Computed values

With DFT-PBEsol, we obtain for Al10CuLiO16 (P2/m, #10) a volume of 9.1 Å³ per atom.
With DFT-PBEsol, we obtain for Al6GaBP8 (F-43m) a volume of 19.2 Å³ per atom.
With DFT-PBE, we obtain for L10 AuAg (P4/mmm, #123) a volume of 17.8 Å³ per atom.
With DFT-PBEsol, we obtain for sodium chloride (I4/mmm, #139) a volume of 22.2 Å³ per atom. In the lab, NaCl (Fm-3m) shows a volume of 22.43 Å³/atom (diffraction).